{"formula": "CsKSb₂O₄", "sg": "C2, #5", "xc": "optB86b-vdW", "calculated E_g^dir [eV]": 2.402}
{"formula": "Hf2SnS6", "sg": "P-3m1", "case": "at 1 GPa", "xc": "HSE06+D3", "calculated E_g^dir [eV]": 2.561}
{"formula": "InBP2", "sg": "R3m", "xc": "hybrid DFT (HSE06)", "calculated E_g^dir [eV]": 0.895}
{"formula": "YMoN3", "sg": "Cmcm", "xc": "DD-r2SCANH", "calculated E_g^dir [eV]": 1.978}
{"formula": "RbCsI₂O₆", "sg": "Pm, #6", "xc": "DD-RSH-CAM", "calculated E_g^dir [eV]": 5.052}
{"formula": "K₂Li₂ZrSe₄", "sg": "C2/m, #12", "xc": "DFT (LDA)", "calculated E_g^dir [eV]": 0.681}
{"formula": "InS", "sg": "Pnnm", "case": "+1% biaxial strain in the (100) plane, other dimensions held", "xc": "hybrid DFT (HSE06)", "calculated E_g^dir [eV]": 2.487, "lab value": "unstrained InS (Pnnm): smallest direct gap = 2.45 eV (single crystal, 290 K, electroreflectance)"}
{"formula": "MgBe₂SeS₂", "sg": "Cc, #9", "case": "-2.4% uniaxial strain along [001]", "xc": "PBEsol+D3(BJ)", "calculated E_g^dir [eV]": 3.004}
{"formula": "LiBaAs", "sg": "P6̄m2, #187", "xc": "PBEsol0", "calculated E_g^dir [eV]": 1.879}
{"formula": "CsRb₃Se₂", "sg": "P4̄m2, #115", "case": "on the lattice of CsRb3S2", "xc": "HSEsol", "calculated E_g^dir [eV]": 2.837}
{"formula": "InGaAlSb₃", "sg": "C222₁, #20", "xc": "DFT (LDA)", "calculated E_g^dir [eV]": 0.171}
{"formula": "Ge2Bi2S2Te3", "sg": "R3m", "xc": "rev-vdW-DF2", "calculated E_g^dir [eV]": 0.526}
{"formula": "stannite-type copper zinc germanium sulfide", "xc": "HLE17", "calculated E_g^dir [eV]": 1.149, "lab value": "band gap = 2.25 eV (stannite, 300 K, direct)"}
{"formula": "LiCo₂GaO₄", "sg": "I4̄2m, #121", "xc": "hybrid DFT (HSE06)", "calculated E_g^dir [eV]": 3.247, "maximum spin magnetic moment on a single atom [μ_B]": 2.560}
{"formula": "CuAgSi₂N₂O₂", "sg": "Pm, #6", "xc": "RS-DDH", "calculated E_g^dir [eV]": 2.977}
{"formula": "Cd₄Se₃Te", "sg": "R3m, #160", "xc": "HISS+SOC", "calculated E_g^dir [eV]": 0.929}